Simulation summary

According to GGA-PBEsol, Y4Hf2TiSnO14 (space group C2/m) has a calculated bandgap of 2.99 eV.
According to HSE06@PBE, a freestanding sheet of monoclinic gallium monotelluride (1-layer-thick film) has a calculated bandgap of 2.00 eV. In the lab, GaTe (C2/m) shows a band gap of 1.67 eV (nanostructure, 4 layers, room-temperature photoluminescence peak).
At the GGA-PBEsol level, KCu3S2 (100) (space group C2/m, No. 12) (19.8 Å slab) shows a calculated bandgap of 0.32 eV. In the lab, bulk KCu3S2 (C2/m) shows a band gap of 1.46 eV (powder, UV-vis absorption).
At the GGA-PBEsol level, In3GaN3As (11-20) (space group P3m1, No. 156) (3.6 Å slab) shows a calculated bandgap of 1.38 eV.
According to PBE0@PBE, ZrGeSi2N4O2 (space group P1, No. 1) has a calculated bandgap of 5.83 eV.
According to PBEsol+D3(BJ), wurtzite GaSb (space group P63mc) (remark: doubtful: the gap is so narrow that the bands may be crossed or inverted) has a calculated bandgap of 0.13 eV. Experimentally, GaSb (P63mc) has a band gap of 0.84 eV (nanostructure, monochromated valence EELS onset).
At the GGA-PBEsol level, Ba2S3 (110) (space group I41md, No. 109) (6.5 Å slab) shows a calculated bandgap of 1.66 eV.
At the GGA-PBEsol level, Fe2Co5 (100) (space group C2/m, No. 12) (4.1 Å slab) shows a calculated bandgap of 0.00 eV.